Crystal & Functional & Bulk modulus [GPa] & experiment \\
\hline
gamma-Ge$_3$N$_4$ & LAK & 233 & bulk modulus 322 GPa (laser ultrasonics) \\